We ran HSE06@PBE on K₂NaCl₃ in P3m1 (P3m1 order with 33% unlike pairs) and found that its calculated band-gap energy is 6.2 eV.
When ordered PbHf₀.₅Zr₀.₅O₃ in P4/mmm is calculated with DFT-r2SCAN, the calculated band-gap energy is 2.9 eV.
When cubic PbTiO₃ is calculated with GW (G₀W₀@PBE), the calculated band-gap energy is 2.8 eV.
When Mg₂ZnO₃ in P3̄m1 (+2% biaxial strain in the (0001) plane) is calculated with BLYP, the calculated band-gap energy is 2.2 eV.
When ordered Ge₀.₂Si₀.₈C in I4̄ (on the lattice of SnSi4C5) is calculated with GFN1-xTB (tight binding), the calculated band-gap energy is 2.1 eV.
When Na₄Au₂CTe in Amm2 (on the lattice of Na4Au2CSe) is calculated with PBE+D3(BJ), the calculated band-gap energy is 0.0 eV.
We ran WC on ordered PbZr₀.₅Ti₀.₅O₃ in P4/mmm and found that its calculated band-gap energy is 2.2 eV.
When Ge₃P₄ in P6₃/m is calculated with HSE03 (remark: doubtful: the step to a band edge, which was taken from another method's bands, may not hold here), the calculated band-gap energy is 0.0 eV.
When HfS2 in P42/nmc is calculated with GW (G₀W₀@LDA), the calculated band-gap energy is 1.4 eV. As measured, HfS2 (P-3m1) has a band gap of 1.96 eV.
We ran DFT-r2SCAN on anti-CdCl2-type Cs₂O in R3̄m (at 1 GPa) and found that its calculated band-gap energy is 1.7 eV. As measured, Cs2O (R-3m) has a band gap of 2.0 eV (n-type).
We ran DFT-PBE on Zn₄InScO₇ in P6₃/mmc and found that its calculated band-gap energy is 1.2 eV.
When Na₃YBr₆ in Fm3̄m (at 2 GPa) is calculated with PBE0@PBE, the calculated band-gap energy is 5.0 eV.
We ran DFT-PBE on WGeSi₂O₈ in C2/m (+1% uniaxial strain along [010]) and found that its calculated band-gap energy is 0.0 eV.
We ran PW91 on SnCSi₆ in R3m and found that its calculated band-gap energy is 0.0 eV.
We ran WC on GaAlSe₃ in R32 (remark: doubtful: so small a gap may close between the k-points) and found that its calculated band-gap energy is 0.1 eV.
When ordered Hf₀.₅Ti₁.₅N in Pmn2₁ is calculated with DFT-r2SCAN, the calculated band-gap energy is 0.0 eV.
When ScCu₃In₂O₆ in C2/m is calculated with HSE03, the calculated band-gap energy is 2.2 eV.
We ran DFT-HSE06 on ThGeO₄ in I4₁/amd (-1% uniaxial strain along [100]) and found that its calculated band-gap energy is 5.8 eV.
We ran HSE06@PBE on ε-InSe in P6̄m2 and found that its calculated band-gap energy is 0.9 eV. In experiments on it, the band gap is 1.31 eV (4 K, near-band-edge photoluminescence peak).
When stishovite (SiO₂) (+2.4% shear strain between [100] and [001]) is calculated with DFT (LDA), the calculated band-gap energy is 5.7 eV. Measurements on unstrained SiO2 (P42/mnm) find an optical gap of 8.75 eV (single crystal, 290 K, optical absorption threshold).
When Pb₃HgMgTe₅ in R3m (+2.4% uniaxial strain along [0001]) is calculated with DFT-PBE, the calculated band-gap energy is 0.0 eV.
When ordered YPtAs₀.₅Sb₀.₅ in R3m is calculated with DFT-HSE06, the calculated band-gap energy is 0.0 eV.
We ran WC on SnS₂ in I4̄2d (-1.2% biaxial strain in the (001) plane) and found that its calculated band-gap energy is 1.7 eV. When unstrained SnS2 (hexagonal, P-3m1) is measured, the band gap is 2.3 eV.
We ran DFT-r2SCAN on In6GaP5As2 in I4mm (+2.4% biaxial strain in the (001) plane, other dimensions held) and found that its calculated band-gap energy is 0.0 eV.